Computed values

Compound  Space group  Theory  Result  observed
CaC2-type barium dioxide  -  PBE+D3  lattice constant a 3.808 Å; lattice constant c 6.847 Å  a = 5.351 Å (tetragonal)
LiGdF4  I41/a  B3LYP  lattice constant a 5.257 Å; lattice constant c 11.069 Å  -
cubic nickelous oxide  Fm-3m  RPBE  lattice constant a 4.241 Å  a = 4.177 Å (rock-salt)
orthorhombic perovskite strontium zirconium trioxide  Pnma  B3LYP  lattice constant a 5.879 Å; lattice constant b 8.259 Å; lattice constant c 5.823 Å  a = 4.101 Å (perovskite, on the paper's own axes)
orthorhombic ytterbium dichloride  Pbca  GGA-PBEsol  lattice constant a 6.565 Å; lattice constant b 12.821 Å; lattice constant c 6.815 Å  a = 6.7, b = 13.18, c = 6.96 Å (diffraction, on the paper's own axes)
orthorhombic potassium palladium selenide K2PdSe10  Pbam  GGA-PBEsol  lattice constant a 8.187 Å; lattice constant b 16.221 Å; lattice constant c 11.030 Å  -
B33 HfPt  Cmcm  GGA-PBE  lattice constant a 3.399 Å; lattice constant b 10.363 Å; lattice constant c 4.313 Å  -
cubic Laves phase LuFe2  -  BLYP  lattice constant a 7.232 Å  a = 7.222 Å (C15 Cu2Mg type)
trigonal titanium(II) bromide  P-3m1  LDA  lattice constant a 3.380 Å; lattice constant c 6.525 Å  a = 3.629, c = 6.492 Å (CdI2 type)
orthorhombic neodymium scandium oxide  Pnma  r2SCAN+rVV10  lattice constant a 5.785 Å; lattice constant b 7.993 Å; lattice constant c 5.565 Å  a = 5.777, b = 8.005, c = 5.577 Å (diffraction, on the paper's own axes)
o-Ni4B3  -  vdW-DF2  lattice constant a 12.262 Å; lattice constant b 3.028 Å; lattice constant c 6.782 Å  a = 11.954, b = 2.982, c = 6.568 Å (diffraction, on the paper's own axes)
potassium red bronze (KMo3O9)  -  vdW-DF2  lattice constant a 14.889 Å; lattice constant b 7.782 Å; lattice constant c 6.557 Å; cell angle β 92.94 degrees  -